Task: estimate the r2SCAN+rVV10 result for monoclinic Co10Pt5Ni in Pm, No. 6 (remark: doubtful: it includes the strain energy of another functional's geometry).
Answer: formation energy -0.10 eV per atom

Q: What does DFT (LDA) give for rock salt TiC?
A: The volume is 9.7 Å³ per atom.
Experimentally, it has a volume of 10.13 Å³/atom (diffraction).

Q: What does TPSS give for orthorhombic MoSb2 in Pnnm, No. 58 (remark: doubtful: it includes the strain energy of another functional's geometry)?
A: The formation energy is 0.20 eV per atom.

Q: What does PBEsol+D3(BJ) give for Bi2Te2S in R-3m (+3.6% biaxial strain in the (0001) plane)?
A: The lowest optical phonon at the zone centre (negative if imaginary) is 45.82 cm⁻¹.

Task: estimate the hybrid DFT (HSE06) result for tetragonal Li2TaVO6 in P4/m, No. 83.
Answer: calculated band gap 1.91 eV

Q: What does LAK give for FeNi2O4 in Fd-3m (remark: doubtful)?
A: The calculated band gap is 0.00 eV.

Q: What does DFT (PBEsol) give for CoAl7 in P-6m2?
A: The calculated band gap is 0.00 eV.

Q: What does MACE-MPA-0 (machine-learned potential) give for Ti5Si3 in P63/mcm?
A: The volume is 15.5 Å³ per atom.
In the lab, Ti5Si3 (P63/mcm) shows a volume of 15.57 Å³/atom (diffraction).